When orthorhombic titanium dioxide (space group Pna21) is calculated with Buckingham (force field), the volume is 25.5 Å³ per atom. In experiments on TiO2 (P42/mnm), the volume is 10.39 Å³/atom (diffraction). We ran DFT-PBEsol on tetragonal MgGa2GeN4 (space group I-42m) (uniaxial strain ∥ [001]: -1.5%) and found that its volume is 11.5 Å³ per atom. When cubic Mg6NPBi2 (space group Fm-3m) is calculated with DFT-HSE06, the volume is 19.9 Å³ per atom. We ran DFT-PBEsol on LiHfSe2 (space group P-3m1) and found that its volume is 19.1 Å³ per atom. When rhombohedral Sn5S2Se2Te (space group R3m) (-1.2% equibiaxial strain in (10-10)) is calculated with DFT-HSE06, the volume is 27.2 Å³ per atom. We ran DFT-PBEsol on orthorhombic La2Ti4Pd3Rh (space group Amm2) (remark: doubtful: it relaxed to a cell whose proportions differ from the given one's by over 8%) and found that its volume is 19.9 Å³ per atom. We ran MACE-MPA-0 (machine-learned potential) on tetragonal CuAgCdSnS4 (space group I-4) and found that its volume is 23.4 Å³ per atom. We ran r²SCAN-L on Sc3Al2N5 (space group R-3m) and found that its volume is 10.1 Å³ per atom.